DFT results

1. Cd2TeSe (Cm): DFT-r2SCAN lattice constant a 16.59 Å, lattice constant b 4.501 Å, lattice constant c 7.750 Å, density 5.596 g/cm³, mean distance to the nearest neighbour 2.711 Å, β of the conventional cell 117.8 °
2. Pb2ZrTiO6 (P4/mmm), at 5 GPa: PBE0 calculated band gap 4.07 eV
3. ordered W0.5Mo0.5Se2 (P-3m1): r²SCAN+rVV10 calculated band gap 0.96 eV; vs lab value: W0.5Mo0.5Se2 (monolayer, P63/mmc): optical gap 1.65 eV (monolayer, 12 K, photoluminescence)
4. intermetallic CuIn (Pm-3m): DFT-PBEsol density of states within about 0.2 eV of the Fermi level 0.392 states/eV per atom, energy relative to the P3m1 structure -82.14 meV/atom
5. lanthanum yttrium aluminum oxide La2YAl3O9 (P4/mmm), +1.5% equibiaxial strain in (001), other strain components zero: LAK (remark: doubtful) hole mass (harmonic mean over directions) 0.962 m_e
6. MoVS3Se (P3m1): rev-vdW-DF2 net magnetic moment 0.13 μB/atom
7. ordered W0.5Mo0.5S2 (Pmma): PBE+D3(BJ) hole mass (harmonic mean over directions) 0.688 m_e
8. MoSSe (P-3m1), -1.5% (0001) biaxial strain: GFN1-xTB (tight binding) (remark: doubtful: it relaxed to a cell whose proportions differ from the given one's by over 8%) calculated band gap 1.18 eV; vs lab value: MoSSe (Janus 1H monolayer, P3m1): optical gap 1.75 eV (monolayer, 77 K, photoluminescence)
9. AuRbC2N2 (R-3), -1.6% (0001) biaxial strain: PBEsol+D3(BJ) calculated band gap 3.20 eV
10. LuNi2B2C (lutetium nickel borocarbide) (I4/mmm), -1% (110) biaxial strain: DFT-r2SCAN volume 10.3 Å³/atom
11. cubic perovskite BaNbO3 (Pm-3m), -0.75% uniaxial strain along [110]: CHGNet 0.3.0 (machine-learned potential) energy relative to the unstrained cell 0.312 meV/atom, uniaxial stress, positive in tension -0.876 GPa
12. β-indium(II) selenide: r²SCAN+D4 volume 29.9 Å³/atom
13. intermetallic AuAgHg2 (Pmm2), -0.75% (001) biaxial strain: DFT-PBEsol longest distance from Ag to its first shell of neighbours 3.065 Å, strain normal to the (001) plane 1.226 %
14. silver bismuth oxide AgBiO2 (C2/c): DFT-PBEsol hole mass (harmonic mean over directions) 0.592 m_e
15. Pt3TeS2Se3, atomically thin sheet, +2% in-plane biaxial strain: rSCAN ionization energy 5.94 eV
16. HfNBr (hafnium nitride bromide), atomically thin sheet: PET-OMat-S (machine-learned potential) lowest optical phonon at the zone centre (negative if imaginary) 48.21 cm⁻¹
17. ordered Ti0.5Zr0.5N (P-6m2): LAK volume 11.1 Å³/atom
18. brownmillerite C4AF: PBE+U largest spin moment on one atom 4.210 μB
19. cadmium aluminum tin oxide CdAl2SnO6 (P-6m2), pressure: 9 GPa: DFT (LDA) density of states within about 0.2 eV of the Fermi level 0.105 states/eV per atom
20. strontium titanium tin oxide Sr2TiSnO6 (P4/mmm): vdW-DF-C09 (remark: doubtful) hole mass (harmonic mean over directions) 1.253 m_e
21. Rb2PtF6 (P-3m1), +0.75% shear strain between [11-20] and [1-100]: DFT-r2SCAN calculated smallest direct gap 3.255 eV
22. wurtzite MgO (P63mc): DFT-PBEsol elastic Debye temperature 558.9 K; vs lab value: MgO (Fm-3m): Debye temperature 950 K (from elastic constants, approximate value)
23. CeNi4Ge (Cmmm): MACE-MPA-0 (machine-learned potential) formation energy -0.49 eV/atom
24. MnSe (F-43m), no spin: DFT-r2SCAN volume 18.4 Å³/atom; vs lab value: MnSe (F-43m): volume 24.64 Å³/atom (diffraction)